tetragonal indium bismuthide (space group P4/mmm, no. 123), P = 4 GPa by BLYP -> theoretical band gap 0.00 eV
orthorhombic Si₄CSn₃ (space group Pmm2, no. 25), (001)-plane biaxial strain: +2% by HSE06 hybrid DFT -> theoretical band gap 0.00 eV
trigonal SrAg₂SeTe (space group P3m1, no. 156), (101̄0)-plane biaxial strain: +1.5% by HSE06 hybrid DFT -> theoretical band gap 1.11 eV
triclinic C₄H₉NO₂S (space group P1̄, no. 2) by evGW@r2SCAN -> theoretical band gap 8.64 eV
tetragonal Ir₂MnZn₅ (space group I4/mmm, no. 139) by DFT (PBEsol) -> theoretical band gap 0.00 eV
triclinic C₂₆H₈Br₂F₁₄N₂O₄ (space group P1̄, no. 2) by GW (G0W0@PBEsol) -> theoretical band gap 3.49 eV
triclinic AlGaV₂O₈ (space group P1̄, no. 2) by HSE06 hybrid DFT -> theoretical band gap 3.27 eV
trigonal TiZrTaSe₆ (space group P3m1, no. 156), (0001)-plane biaxial strain: +1.5% by HSE06 hybrid DFT -> theoretical band gap 0.00 eV
HfZrTi₂Se₈, nanosheet, uniaxial strain εyy = -0.5%, y in-plane and ⊥ shortest lattice vector by GW (G0W0@r2SCAN) -> theoretical band gap 0.93 eV
β-tridymite SiO2 (space group P63/mmc) by GLLB-SC -> theoretical band gap 10.18 eV; vs measured: SiO2 (amorphous): band gap 8.8 eV (photoconductivity threshold taken as the gap)
tetragonal ZrAu₄ (space group I4/m, no. 87), (001)-plane biaxial strain: -1% by HSE06 hybrid DFT -> theoretical band gap 0.00 eV
tetragonal Mo₃Ir₂ (space group P4/mmm, no. 123) by DFT-LDA -> theoretical band gap 0.00 eV
monoclinic FeCoMn₄ (space group P2₁/m, no. 11) by r2SCAN meta-GGA (remark: doubtful) -> theoretical band gap 0.00 eV
monoclinic CaTeF₆ (space group C2/m, no. 12) by DFT (PBEsol) -> theoretical band gap 4.44 eV
tetragonal Ba₄WSnO₈ (space group P4/mmm, no. 123) by DFT (PBEsol) -> theoretical band gap 0.00 eV
hexagonal InGaS₃ (space group P6₁, no. 169), P = 3 GPa by M08-SO -> theoretical band gap 5.26 eV; vs measured: InGaS3 (P61) at ambient pressure: band gap 2.73 eV (imaging spectroscopic ellipsometry)
Rb3NbO4 (space group I-42m) by evGW0@r2SCAN -> theoretical band gap 5.30 eV
cubic Ba₂UMnS₆ (space group Fm3̄m, no. 225), uniaxial [110] strain of +1% by HISS -> theoretical band gap 1.18 eV
monoclinic InGaAl₆As₈ (space group Cm, no. 8) by DFT (PBEsol) -> theoretical band gap 1.02 eV
Cs2UO4 (space group Cmmm) by DFT (PBEsol) -> theoretical band gap 1.99 eV
hexagonal InTa₃Bi₅ (space group P6/mmm, no. 191), (101̄0)-plane biaxial strain: -1% by DFT-LDA -> theoretical band gap 0.00 eV
hexagonal mercury(I) iodide (space group P6₃mc, no. 186), P = 0.5 GPa by M06-SX -> theoretical band gap 0.00 eV; vs measured: HgI (I4/mmm): band gap 2.37 eV (at 300 K, by optical absorption, on a single crystal)
ScFeCr2O6 (space group R3) by r2SCAN meta-GGA (remark: not the ground state) -> theoretical band gap 0.97 eV
orthorhombic Sn₂PbCdTe₄ (space group Cmmm, no. 65) by HSE06 hybrid DFT -> theoretical band gap 0.00 eV